According to MACE-MPA-0 (machine-learned potential), monoclinic ordered In0.125Ga0.875P0.625As0.375 (space group Cm) (+1% [010] uniaxial strain) has a volume of 22.7 Å³/atom.

According to r2SCAN meta-GGA, tetragonal ordered Hf0.25Zr0.75O2 (space group I-42m) (+1.5% equibiaxial strain in (110), other strain components zero) (remark: doubtful) has a directionally averaged hole effective mass (harmonic mean) of 1.300 m_e.

According to DFT (PBEsol), rhombohedral ordered HgSe0.5Te0.5 (space group R3m) (constrained to the Cd2SeTe lattice) (remark: without LO-TO splitting) has a top zone-centre optical mode of 169 cm-1.

At the DFT (PBEsol) level, tetragonal Ru-Co-Al compound RuCoAl2 (space group P4/mmm) shows an a-axis lattice constant of 2.910 angstrom, a c lattice constant of 5.803 angstrom, a crystallographic density Dx of 7.230 g/cm^3 and an average nearest-neighbor distance ⟨dNN⟩ of 2.504 angstrom.

At the DFT-LDA level, hcp gold shows a volume of 16.9 Å³/atom. As measured, it has a volume of 17.77 Å³/atom (diffraction).

According to DFT (PBE), tetragonal La2VCrO6 (lanthanum vanadium chromium oxide) (space group P4/mmm) has an electronic density of states near the Fermi level (within about 0.2 eV) of 0.341 states/eV per atom, a spin polarization P close to the Fermi level of 53.80 % and a max. atomic spin moment ms of 2.623 Bohr magnetons.

According to SevenNet-0 (machine-learned potential), hcp Co (space group P63/mmc) (+3.6% biaxial strain in the (0001) plane) has a lowest optical phonon frequency at Γ (imaginary shown as negative) of 132.0 cm-1.

According to PBE0, trigonal ordered Rb0.5Na1.5O (space group P-3m1) (constrained to the RbAg3O2 lattice) has a computed band gap Eg of 1.95 eV.

At the r²SCAN+rVV10 level, trigonal ordered W0.25Mo0.75Se0.75Te1.25 (space group P3m1) shows a directionally averaged hole effective mass (harmonic mean) of 0.999 m_e.

At the DFT (PBEsol) level, tetragonal Sr2TiRuO6 (strontium titanium ruthenium oxide) (space group I4/m) shows an electronic density of states near the Fermi level (within about 0.2 eV) of 0.324 states/eV per atom, a spin polarization P close to the Fermi level of -44.23 % and a max. atomic spin moment ms of 1.205 Bohr magnetons.

At the SevenNet-0 (machine-learned potential) level, monoclinic SnC3O8 (space group C2) shows a G_VRH of 54.77 GPa and a Hill-averaged Young's modulus of 135.8 GPa.

According to DFT (PBEsol), cubic tungstia (+0.5% equibiaxial strain in (001)) (remark: without LO-TO splitting) has a top zone-centre optical mode of 561 cm-1.